When wurtzite zinc monoxide is calculated with HSE06, the theoretical electronic band gap is 2.5 eV. In the lab, ZnO (P63mc) shows a band gap of 3.35 eV (hexagonal).

We ran LDA on Ta2WCu [P4/mmm] and found that its theoretical electronic band gap is 0.0 eV.

When CaMg2As2 [P-3m1] (+0.75% biaxial strain in the (0001) plane) is calculated with GLLB-SC, the theoretical electronic band gap is 2.5 eV.

When NaInO2 [R-3m] (-0.75% uniaxial strain along [0001]) is calculated with PBE+D3(BJ), the theoretical electronic band gap is 2.1 eV. Experimentally, unstrained NaInO2 (rhombohedral delafossite, R-3m) has a band gap of 3.9 eV (powder, diffuse reflectance spectroscopy).

We ran PBE+D3(BJ) on LiAuGe [P6_3/mmc] and found that its theoretical electronic band gap is 0.0 eV.

We ran GW (G0W0@PBE) on ScYGaN3 [P3m1] and found that its theoretical electronic band gap is 1.5 eV.

We ran HSE06 on tetragonal lead(II) titanate [P4mm] ((001)-plane biaxial strain: +0.8%) and found that its theoretical electronic band gap is 2.9 eV.

When boron nitride (BN) [F-43m] is calculated with PBEsol, the theoretical electronic band gap is 4.3 eV. In experiments on BN (F-43m), the band gap is 6.0 eV (cubic, uncertainty 0.5 eV, X-ray emission spectra).